AlFe in Pm-3m, #221, -0.8% equibiaxial strain in (001) by DFT (PBE) -> volume per atom 12 Å³/atom; vs expt.: unstrained AlFe (Pm-3m): volume = 12.32 Å³/atom (diffraction)
GeSiO4 in Cmmm, #65, +0.75% equibiaxial strain in (001) by rigid-ion Morse (force field) (remark: without LO-TO splitting) -> highest Γ-point phonon frequency 991 1/cm
YSi2NbO8 in I-4, +1.5% biaxial strain in the (100) plane, other dimensions held by DFT (PBE) (remark: doubtful: the k-points may have missed a band edge, or a crossing of bands) -> electron band mass 4.53 m_e
CsInBrF2 in Imm2 by HSE06@PBE -> computed min. direct gap 4.198 eV
CuSbTe2 in R-3m, #166 by DFT (PBEsol) -> density of states within about 0.2 eV of the Fermi energy 0.342 states/eV per atom, avg. Fermi velocity vF 8.685 10⁵ m/s
AlCo2Ti in P4/mmm, #123, +2% equibiaxial strain in (001) by LAK (remark: doubtful) -> density of states within about 0.2 eV of the Fermi energy 0.336 states/eV per atom, avg. Fermi velocity vF 4.734 10⁵ m/s, spin polarisation near the Fermi level 65.95 %, maximum local spin moment 1.066 μ_B; vs expt.: unstrained AlCo2Ti (Fm-3m): ordered moment = 0.35 μB (for Co)
rock-salt VH in Fm-3m, #225 by r2SCAN meta-GGA -> volume per atom 8 Å³/atom
TaNb3As2Bi2 in Pmm2, +1.5% uniaxial strain along [001] by DFT (PBEsol) -> lattice parameter a 3.560 Å, unit cell dimension b 3.582 Å, unit-cell parameter c 12.48 Å, volumetric mass density 10.72 g/cm^3, mean nearest-neighbour distance 2.693 Å, shortest Nb–neighbor distance in the first coordination shell 2.634 Å
NiZr2P in P2_1/m, #11 by DFT (PBE) -> shortest Zr–neighbor distance in the first coordination shell 2.674 Å, maximum first-shell bond length around zirconium 2.881 Å
In4P3As in Pmm2, #25 by GW (G0W0@PBE) -> computed min. direct gap 1.001 eV
TiTa2Hf2Se10 in P3m1, #156 by rev-vdW-DF2 -> density of states within about 0.4 eV of the Fermi energy 0.358 states/eV per atom
Ni3Zn2O5 in R-3m, #166, alternating spin-up and spin-down (11-20) planes by DFT (PBE) -> volumetric mass density 6.647 g/cm^3, mean nearest-neighbour distance 2.111 Å